Computed values

When AlB2-type chromium diboride [P6/mmm] is calculated with HSE06, the magnetization M is 0.77 Bohr magnetons per atom.

We ran AM05 on α-iron (spins up-up-down) and found that its electronic density of states near the Fermi level (within about 0.4 eV) is 1.281 states/eV per atom, its electron spin polarization in an energy window around EF is 11.46 %, its largest local magnetic moment (spin contribution) is 2.000 μB and its energy referenced to the calculation started from parallel spins is 125.4 meV per Fe atom. In experiments on Fe (Im-3m), the ordered moment is 2.2 μB (for Fe, neutron scattering).

When Nb1 Pt1 S6 Sn1 [P3m1] (at 1 GPa) is calculated with HSE06, the electronic density of states near the Fermi level (within about 0.2 eV) is 0.183 states/eV per atom.

When Br1 C3 F1 Te3 [P2_1/c] (at 4 GPa) is calculated with r²SCAN+D3(BJ), the calculated electronic band gap is 0.47 eV.

When Nb7 Ta4 [P-1] (at 9 GPa) is calculated with r²SCAN, the a is 2.827 Å, the b is 7.082 Å, the unit cell dimension c is 9.623 Å, the mass per unit volume is 12.03 g/cm3, the average nearest-neighbor distance ⟨dNN⟩ is 2.796 Å and the shortest Ta–X distance (X in the first shell) is 2.798 Å.

We ran r²SCAN on B4 In1 Sb5 [Imm2] and found that its mass per unit volume is 6.123 g/cm3, its average nearest-neighbor distance ⟨dNN⟩ is 2.340 Å, its a is 3.832 Å, its b is 19.65 Å, its unit cell dimension c is 5.525 Å and its ⟨d⟩ from the B site to its 4 NNs is 2.315 Å.

When Ca1 Nb1 O6 Ra1 Sc1 [F-43m] is calculated with r²SCAN (remark: doubtful), the effective mass of electrons is 0.67 m₀.

When Cr2 Ta1 [P6_3/mmc] is calculated with HSE06, the calculated electronic band gap is 0.00 eV.

When Mn5 Rh1 [P4/mmm] is calculated with PBEsol, the min. optical phonon freq. at Γ (imag. as negative) is 124.5 cm-1.

When Ag1 Au1 Ni2 Sn4 [P2/m] is calculated with PBEsol (remark: without LO-TO splitting), the ω_max(Γ) is 232 cm-1.

We ran PBEsol on Bi3 Cu1 Ge2 [Cc] (at 1 GPa) and found that its electronic density of states near the Fermi level (within about 0.4 eV) is 0.224 states/eV per atom.

When ZrTa2W8 [C2/m] is calculated with r²SCAN, the electronic density of states near the Fermi level (within about 0.4 eV) is 0.502 states/eV per atom, the GH is 104.1 GPa, the modulus of elasticity (Hill average) is 275.9 GPa, the Poisson's ratio (Voigt–Reuss–Hill average) is 0.325, the longitudinal sound velocity vl (polycrystalline) is 4.798 km/s and the transverse elastic wave velocity in the polycrystal is 2.443 km/s.

We ran Stillinger-Weber (force field) on Cd5 Se1 Te4 [I-4] and found that its average volume per atom is 32.6 Å^3/atom.

When orthorhombic perovskite potassium niobate (at 7.5 GPa) is calculated with HSE06+BSE, the n_BSE(589 nm) is 2.409. As measured, KNbO3 (Amm2) at ambient pressure has a refractive index of 2.2912 (single crystal, at 600 nm).

When NaCl-type neptunium nitride is calculated with HSE06 (remark: doubtful), the bulk modulus is 192 GPa.

When Cr5 Ni1 Se8 [P2/m] (on the lattice of Cr5NiS8) is calculated with PBEsol+DMFT, the long-time d-shell moment in the paramagnet (maximum over sites) is 3.079 μB and the largest instantaneous d-shell magnetic moment is 3.351 μB.

When Si7C [Pm] (on the lattice of Ge7C) is calculated with PBEsol, the electronic density of states near the Fermi level (within about 0.2 eV) is 0.080 states/eV per atom.

When B1 O2 Se1 Y1 [Cmc2_1] (+1.2% uniaxial strain along [010]) is calculated with SCAN, the calculated minimum direct band gap is 3.260 eV.

When Ti2Nb5 [C2/m] is calculated with HSE06, the formation energy is 0.05 eV per atom.

When Al1 As2 B4 N3 [R3m] is calculated with HSE06 (remark: doubtful: it includes the strain energy of another functional's geometry), the formation energy is -0.24 eV per atom.

When Al1 Cu2 Pt3 [Cmmm] is calculated with HSE06, the electronic density of states near the Fermi level (within about 0.4 eV) is 0.247 states/eV per atom.

We ran RPA@r²SCAN on SeS2 [P-3m1] and found that its formation energy is 0.27 eV per atom.

We ran HSE06+D3 on C1 O1 Se1 [R3m] and found that its a is 6.649 Å, its unit cell dimension c is 6.036 Å, its mass per unit volume is 2.306 g/cm3, its average nearest-neighbor distance ⟨dNN⟩ is 1.340 Å, its shortest C–X distance (X in the first shell) is 1.159 Å and its distance from carbon to the furthest atom in its first coordination sphere is 1.159 Å.

We ran HSE06 on Ag1 Au3 Cr2 Ni2 [Fmmm] (remark: doubtful) and found that its bulk modulus is 113 GPa.

When Mn16SnGe [C2/m] (+1.2% uniaxial strain along [010]) is calculated with PBEsol, the average volume per atom is 11.1 Å^3/atom.

We ran r²SCAN on Cu2AlBS4 [Aem2] and found that its effective mass of electrons is 0.49 m₀.

When B1 Li1 Se2 [I-42d] is calculated with PET-OMat-S (machine-learned potential) (remark: without LO-TO splitting), the ω_max(Γ) is 587 cm-1.

We ran HSE06 on O4 Rb3 Sb1 [Imm2] (on the lattice of Cs3SbO4) and found that its calculated minimum direct band gap is 3.892 eV.

We ran r²SCAN+rVV10 on Al3 In4 N4 P3 [Imm2] and found that its electronic density of states near the Fermi level (within about 0.4 eV) is 0.057 states/eV per atom.

We ran PBEsol on Ba3 Cu6 Ge2 Si1 [C2/m] (+1.5% biaxial strain in the (001) plane) and found that its electronic density of states near the Fermi level (within about 0.4 eV) is 0.426 states/eV per atom and its avg. in-plane stress (+ = tension) is 2.726 GPa.

When C16H12S2 [P2_1] is calculated with HSE06+D3, the calculated electronic band gap is 3.55 eV.

When Tl4Se5Te [I4/m] is calculated with PBEsol, the electronic density of states near the Fermi level (within about 0.2 eV) is 0.531 states/eV per atom.